[r2SCANh] monoclinic SiTeS [C2/m]: net magnetic moment = 0.0 μB per atom
[Boltzmann equation in PET-MAD, on a structure that the potential relaxed and DFT didn't] beta-B2O3 [Cmc21], temperature: 300, grain: 20: mean lattice thermal conductivity in grains of 20 nm at 300 K by the Boltzmann equation in a learned potential = 20.44 W/(m K)
[r2SCAN+rVV10] trigonal SrBi2O6 [P-31m], (2-1-11)-oriented surface: surface energy = 1.0 J/m²
[r2SCAN+rVV10] monoclinic Nb2Se [C2/m]: formation energy = -0.6 eV per atom
[r2SCAN] orthorhombic barium digermanate [Cmce]: electrons' distance to the next band at their edge = 0.81 eV, holes' least distance to the next band, among the states near their edge = 0.00 eV, hole mass in the lightest direction = 0.98 mₑ, hole mass in the heaviest direction = 27.84 mₑ, distance from the holes' edge to the other spin's = 0.00 eV, holes' distance to the next band at their edge = 0.03 eV
[r2SCAN+rVV10] fluorite-type strontium dichloride, (111)-oriented surface: ionization potential = 7.6 eV
[r2SCAN+rVV10, for the best-conducting or the mean polarisation] orthorhombic Mg3Bi2O [Cmcm]: energy of the lowest plasmon for the best-conducting or the mean polarisation = 2.57 eV
[HSE06] orthorhombic Ho2AgO4 [Cmce] (remark: 4f levels left out): calculated band gap = 1.4 eV
[r2SCAN] Cu2AlSe3 [Cc]: free path beyond which half of the heat is carried at 300 K by the Boltzmann equation in r2SCAN = 150.2 nm, share of the heat-carrying phonons' scattering that is by four-phonon collisions at 300 K by the Boltzmann equation in r2SCAN = 14.7 %
[AMSET without the carriers' screening of phonons (r2SCAN's bands fitted to HSE06's, with spin-orbit coupling)] tetragonal Cu2MgSiTe4 [I-42m]: mobility of holes at 600 K by AMSET = 96 cm²/(V s), peak power factor with holes at 600 K by AMSET = 26.0 μW/(cm K²), Seebeck coefficient with 10¹⁹ holes per cm³ at 600 K by AMSET = 361 μV/K, peak figure of merit with holes at 600 K for an assumed lattice = 0.93, mobility of holes at 600 K by AMSET along the second-best axis = 92 cm²/(V s), rate at which polar phonons scatter holes in the pure crystal at 600 K = 33.1 per ps
[LDA] NiAs-type titanium monosulphide: density = 4.77 g/cm³, energy above competing phases = 45 meV/atom, states at Fermi level = 0.63 per eV per atom [expt.: density = 4.46 g/cm³ (hexagonal, theoretical density)]
[HSE06] orthorhombic Sc7Au2Te2 [Imm2]: calculated band gap = 0.0 eV
[DD-r2SCANH with spin-orbit coupling] monoclinic Cs2SnTe2Se [C2/m]: calculated band gap = 2.9 eV
[HSE06, on the structure from r2SCAN+rVV10] orthorhombic Ti3GeO8 [C222]: electronic permittivity in HSE06 = 4.85
[r2SCAN+rVV10] orthorhombic Sc2GaS [Cmcm], (101)-oriented surface: work function = 3.7 eV
[r2SCAN] orthorhombic RhCuGa2 [Cmme]: ratio of the second-greatest to the greatest of the three principal plasma energies = 0.88, share of sunlight that a flat surface absorbs = 45 %, transmittance of daylight through a film 10 nm thick = 18 %, plasmonic quality −ε1/ε2 at 633 nm = 0.00, reflectance at 633 nm = 56 %, contrast of the reflectance between polarisations at 633 nm = 6 points
[r2SCAN+rVV10] Rb2Sb4S7 [P21/c]: density = 4.00 g/cm³, energy above competing phases = 6 meV/atom, cohesive energy = 3.31 eV/atom
[r2SCAN] tetragonal Sr2CaWO6: density = 5.95 g/cm³, energy above competing phases = 17 meV/atom, cohesive energy = 6.10 eV/atom
[r2SCAN+rVV10] tetragonal lithium metaborate [I-42d]: density = 2.92 g/cm³, energy above competing phases = -42 meV/atom, cohesive energy = 6.01 eV/atom [expt.: LiBO2 (phase not stated): density = 2.18 g/cm³ (298 K, monoclinic)]
[rev-vdW-DF2] monoclinic Cs2(O2)Br [C2/m] (remark: the magnetic order is undecided): net magnetic moment = 0.2 μB per atom
[r2SCAN] cubic Pb2Y2O7 [Fd-3m]: volume = 14 Å³ per atom
[HSE06] inverse spinel Mg2SnO4 [Imma], temperature: 300: lattice thermal conductivity along c at 300 K by the Boltzmann equation in HSE06 = 19.72 W/(m K)
[TASK] monoclinic Be2Ge2Sb3P [C2]: calculated excess of the least direct gap over the band gap in TASK = 0.41 eV
[HSE06] monoclinic Cs2TeSe3 [P21/c]: calculated band gap = 2.5 eV
[r2SCAN] ε-silver vanadium oxide: lattice thermal conductivity along a at 300 K by the Boltzmann equation in r2SCAN = 1.13 W/(m K), lattice thermal conductivity along b at 300 K by the Boltzmann equation in r2SCAN = 3.14 W/(m K), lattice thermal conductivity along c at 300 K by the Boltzmann equation in r2SCAN = 1.18 W/(m K), free path beyond which half of the heat is carried at 300 K by the Boltzmann equation in r2SCAN = 2.4 nm, mean lattice thermal conductivity with one isotope of each element at 300 K by the Boltzmann equation in r2SCAN = 1.89 W/(m K), share of the heat-carrying phonons' scattering that is by four-phonon collisions at 300 K by the Boltzmann equation in r2SCAN = 13.6 %
[r2SCAN] orthorhombic Hg2ZnS3 [Cmc21]: shear modulus = 20 GPa, Young's modulus = 55 GPa
[r2SCAN] hexagonal Sr2Zn3Al [P-6m2]: density = 4.32 g/cm³, energy above competing phases = 21 meV/atom, cohesive energy = 2.18 eV/atom, states at Fermi level = 0.64 per eV per atom
[r2SCAN+rVV10] monoclinic SrPt2As2 [P21/c]: shear modulus = 35 GPa, Young's modulus = 94 GPa
[phonons at Γ and the response to a field (r2SCAN+rVV10)] chalcopyrite copper thiogallate [I-42d], temperature: 600, bands: hse06, carriers: electrons, doping: 19: static permittivity, as AMSET was given it = 9.6, polar phonon's effective energy = 41 meV
[HSE06] beta-CdP2 [P43212]: calculated band gap = 2.1 eV [expt.: band gap = 2.02 eV (single crystal, 293 K)]
[r2SCAN] YPd2Ge [Pnma]: net magnetic moment = 0.0 μB per atom
[HSE06] monoclinic Na2HfTe3 [C2/m]: calculated least direct gap = 1.81 eV